Compound  Symmetry  System  Functional  Result  experimental value
LiCl·6H2O  Fmm2  -  r2SCAN+D3, harmonic  lowest optical phonon at Γ (negative if imaginary) by r2SCAN 56 cm⁻¹; highest phonon at Γ without the LO shift by r2SCAN 3581 cm⁻¹; lowest phonon among the waves that double the cell (negative if imaginary) by r2SCAN 30 cm⁻¹; most imaginary phonon (negative, or 0 if there is none) by r2SCAN 0 cm⁻¹; top of the phonon spectrum by r2SCAN 3636 cm⁻¹; mean phonon frequency by r2SCAN 1159 cm⁻¹  -
K2UTcO6  P4/mmm  -  r2SCAN meta-GGA  density 6.11 g/cm³; energy above competing phases 81 meV/atom; cohesive energy 5.49 eV/atom; states at Fermi level 0.36 per eV per atom  -
Cs2PdI3Cl  Amm2  -  r2SCAN+rVV10  density 4.20 g/cm³; energy above competing phases 42 meV/atom; cohesive energy 2.93 eV/atom  -
TlTaF6  Fm-3m  -  r2SCAN meta-GGA  shear modulus 4 GPa; Young's modulus 11 GPa  -
AgAsSe2  R-3m  -  r2SCAN meta-GGA  volume 21.4 Å³/atom  volume 22.54 Å³/atom (diffraction)
Cs5GdS4  I222  -  DFT (PBE)  density 3.42 g/cm³; energy above competing phases 58 meV/atom; cohesive energy 3.25 eV/atom  -
RbNbB2O6  Pmn21  -  r2SCAN meta-GGA  bulk modulus 49 GPa  -
LiSr2AlGe2  P-6m2  -  r2SCAN meta-GGA  formation energy -0.50 eV/atom  -
Ti2Co2Pt  Cmcm  -  r2SCAN meta-GGA  formation energy -0.51 eV/atom  -
Ta2OsIrSb2  I-42d  -  DFT (PBE)  density 13.52 g/cm³; energy above competing phases 131 meV/atom; cohesive energy 6.46 eV/atom; states at Fermi level 0.96 per eV per atom  -
KTaO3  Ima2  -  HSE06 hybrid DFT  computed least direct gap 5.39 eV  KTaO3 (Pm-3m): smallest direct gap 4.15 eV (295 K, spectroscopic ellipsometry)
RbTlTe  P2_13  -  r2SCAN+rVV10  formation energy -0.72 eV/atom  -
Mg2TiO4  R-3  -  r2SCAN meta-GGA  volume 13.9 Å³/atom  -
V3Ni5Be8  I4/mmm  -  r2SCAN+rVV10  net magnetic moment 0.00 μB/atom  -
cubic perovskite cesium magnesium trichloride  Pm-3m  -  HSE06 hybrid DFT  computed band gap 5.61 eV  CsMgCl3 (P63/mmc): band gap 8.5 eV
K2HgO2  I4/mmm  -  r2SCAN meta-GGA  formation energy -1.20 eV/atom  -
RbGeH3 (germylrubidium)  Pnma  -  r2SCAN meta-GGA  volume 18.7 Å³/atom  -
RbMnO2  Pnma  -  DFT (PBE)  density 4.03 g/cm³; cohesive energy 4.30 eV/atom  -
LuYO3  Cm  compare: mixture  DFT-LDA  volume in LDA 12.72 Å³ per atom; formation energy in LDA -3.897 eV per atom  -
La2PdSi3  Fmmm  -  r2SCAN meta-GGA  net magnetic moment 0.00 μB/atom  -
NaSb2  C2/m  -  HSE06 hybrid DFT  net magnetic moment 0.00 μB/atom  -
BaLaTe2  P6_3/mmc  -  DFT (PBE)  volume 38.3 Å³/atom  -
ordered Na0.5Li0.5VCl3  P312  -  r2SCAN+U  volume 21.3 Å³/atom  -
MnCl2 (manganese chloride)  Pnnm  -  a study of an altermagnet's splitting in HSE06 (with r2SCAN+U+rVV10's k-mesh correction)  mean altermagnetic splitting in HSE06 0.102 eV  -